At the GGA-PBEsol level, monoclinic Fe$_{3}$In$_{4}$ (space group C2/m) (under 4 GPa) shows a longest In–neighbour distance in the first coordination sphere of 2.826 angstrom and a relative volume change of -4.826 %.

At the rVV10 level, monoclinic TeSe$_{2}$ (space group C2) shows an enthalpy of formation of -0.02 eV atom⁻¹.

At the GGA-PBEsol level, orthorhombic MgCd$_{3}$S$_{3}$Se (space group Pmmm) (ε$_{biax}$ = +0.75% in the (100) plane) shows a V/N of 20.1 A^3/atom.

At the GW (G₀W₀@HSE06) level, sulvanite (Cu$_{3}$VS$_{4}$) shows a computed band gap of 2.27 eV. Measurements on it find an optical gap of 1.3 eV (at an unstated temperature, by infrared absorption).

At the r2SCAN+SOC level, trigonal Sr$_{2}$In$_{6}$Ge (space group P$\bar{3}$m1) shows an enthalpy of formation of -0.36 eV atom⁻¹.

At the SCAN level, hexagonal Pt$_{2}$Ge (space group P6$_{3}$/mmc) shows a computed band gap of 0.00 eV.

At the LDA+U level, tetragonal Rb$_{2}$FeF$_{5}$ (space group P4/mmm) (-1.5% axial strain in the [001] direction) shows a maximum spin magnetic moment on a single atom of 4.281 μB. In experiments on unstrained Rb2FeF5 (Pnma), the ordered moment is 3.4 μB (for Fe, extrapolated to low temperature, non-collinear, neutron diffraction).

At the GGA-PBEsol level, tetragonal triiron boride (Fe$_{3}$B) (space group I$\bar{4}$2m) (under biaxial strain of +3% in the (001) plane, other dimensions fixed) shows a density of states within about 0.4 eV of the Fermi energy of 0.869 states/eV per atom, a near-E$_{F}$ spin polarization of -3.37 %, a maximum spin magnetic moment on a single atom of 2.026 μB, an E(ε) − E(0) of 27.44 meV/atom and an average in-plane stress (tensile positive) of 15.08 GPa.

At the r2SCAN+rVV10 level, monoclinic Sn$_{2}$HfF$_{8}$ (space group C2/m) (remark: doubtful: it includes the strain energy of another functional's geometry) shows an enthalpy of formation of -3.19 eV atom⁻¹.

At the DFT-LDA level, CoTiCl6 (space group R-3) shows a computed band gap of 0.00 eV.

At the GGA-PBEsol level, tetragonal CdPb$_{4}$Te$_{5}$ (space group I4/mmm) shows a lowest q = 0 optical phonon frequency ν$_{opt}$ (minus sign if imaginary) of -39.12 cm^-1.

According to GGA-PBEsol, tetragonal LaScO (space group P4/nmm) (remark: without LO-TO splitting) has a highest Γ-point phonon frequency of 406 cm^-1.

According to GGA-PBEsol, tetragonal LaYTi$_{2}$O$_{6}$ (space group P4/mmm) has a density of states within about 0.2 eV of the Fermi energy of 0.391 states/eV per atom.

According to r²SCAN, rhombohedral Nb$_{3}$CrC$_{3}$ (space group R3m) (ε$_{biax}$ = +0.75% in the (0001) plane) has a strain perpendicular to the (0001) plane of -0.456 %.

At the HSE level, cubic Cu$_{3}$AsS$_{4}$ (space group P$\bar{4}$3m) (remark: doubtful: it includes the strain energy of another functional's geometry) shows an enthalpy of formation of -0.25 eV atom⁻¹. As measured, Cu3AsS4 (enargite, Pmn21) has a formation enthalpy of -179 kJ/mol (298.15 K).

At the GGA-PBEsol level, orthorhombic CdHg$_{2}$Se$_{3}$ (space group F222) (remark: doubtful: the k-mesh, or the interpolation on it, may be too coarse) shows a density of states within about 0.2 eV of the Fermi energy of 0.284 states/eV per atom.

According to HSE06+D3(BJ), orthorhombic C$_{14}$H$_{9}$I (space group Pnma) (under 1.5 GPa) has a computed band gap of 3.28 eV.

At the r²SCAN level, GaAlBAs3 (space group Cm) (on the lattice of GaAlBP3) shows a θ$_{D}$ from the mean sound velocity of 450.0 K.

According to HSEsol+SOC, trigonal Ti$_{3}$Se$_{2}$Te$_{4}$ (space group P$\bar{3}$m1) (lattice fixed to that of Zr$_{3}$Se$_{2}$Te$_{4}$) has a density of states within about 0.2 eV of the Fermi energy of 0.327 states/eV per atom.

According to MS1, trigonal KAg$_{3}$CdC$_{6}$N$_{6}$ (space group P312) (ε$_{biax}$ = +1% in the (0001) plane) has a hole effective mass (harmonic mean over directions) of 1.132 m₀, an E(ε) − E(0) of -0.091 meV/atom and an average in-plane stress (tensile positive) of 0.142 GPa.

According to SCAN+rVV10, a 2D slab of Ge$_{2}$S$_{3}$Te (biaxially strained in plane by -1.6%) (remark: doubtful) has a work function of 5.26 eV.

At the MACE-MPA-0 (machine-learned potential) level, trigonal Fe$_{5}$RhPt$_{2}$ (space group P3m1) shows a lowest q = 0 optical phonon frequency ν$_{opt}$ (minus sign if imaginary) of 26.71 cm^-1.

According to r²SCAN, orthorhombic Ni$_{4}$V$_{2}$Ge$_{5}$ (space group Ibam) (lattice fixed to that of Ti$_{4}$V$_{2}$Ge$_{5}$) has a ⟨d$_{NN}$⟩ of 2.417 angstrom and a mean radius of the first coordination shell around the nickel site of 2.820 angstrom.

According to HSE, rhombohedral lanthanum ferrite (uniaxial [11$\bar{2}$0] strain of +2%, laterally clamped) has a maximum spin magnetic moment on a single atom of 4.071 μB. In the lab, unstrained LaFeO3 (orthorhombic perovskite, Pnma) shows an ordered moment of 4.6 μB (for Fe).

According to GGA-PBEsol, PuIn3 (space group P4/mmm) (+2.4% biaxial strain in the (001) plane) (remark: not the ground state) has a lattice parameter along the a axis of 4.684 angstrom, a unit-cell edge length c of 4.485 angstrom, a crystal density of 9.934 g/cc, a ⟨d$_{NN}$⟩ of 3.242 angstrom, a d$_{min}$(In–first shell) of 3.242 angstrom and a longest In–neighbour distance in the first coordination sphere of 3.312 angstrom. When unstrained PuIn3 (partially ordered AuCu3 type, Pm-3m) is measured, the density is 9.9 g/cm³ (X-ray).

According to PET-OMat-S (machine-learned potential), monoclinic La$_{5}$P$_{4}$Sb (space group C2/m) has an enthalpy of formation of -1.50 eV atom⁻¹.

According to rev-vdW-DF2, monoclinic Ge$_{4}$SeTe$_{3}$ (space group Pm) (+0.8% axial strain in the [100] direction) (remark: doubtful: the gap is so narrow that the bands may be inverted) has an electron effective mass m* of 0.56 m₀.

At the GGA-PBEsol level, tetragonal Re$_{3}$Ge (space group I4/mmm) (lattice fixed to that of Mn$_{3}$Ge) shows a density of states within about 0.2 eV of the Fermi energy of 0.821 states/eV per atom and an avg. Fermi velocity v$_{F}$ of 5.320 10⁵ m/s.

According to GGA-PBEsol, monoclinic SrMg$_{5}$Ge$_{2}$O (space group Cm) has an enthalpy of formation of -0.64 eV atom⁻¹.

At the r²SCAN level, tetragonal NbMnNi$_{2}$ (space group I4/mmm) (lattice fixed to that of MoMnNi$_{2}$) shows a net magnetic moment μ of 0.67 μB per atom.

According to MACE-MPA-0 (machine-learned potential), hexagonal calcium iridate (CaIrO$_{3}$) (space group P6$_{3}$22) (under 6 GPa) has a V/N of 13.0 A^3/atom. Experimentally, CaIrO3 (Cmcm) at ambient pressure has a volume of 11.34 Å³/atom (diffraction).

According to r²SCAN, tetragonal Sr$_{2}$HfTiO$_{6}$ (space group P4/mmm) has an optical transition energy (median) of 7.833 eV.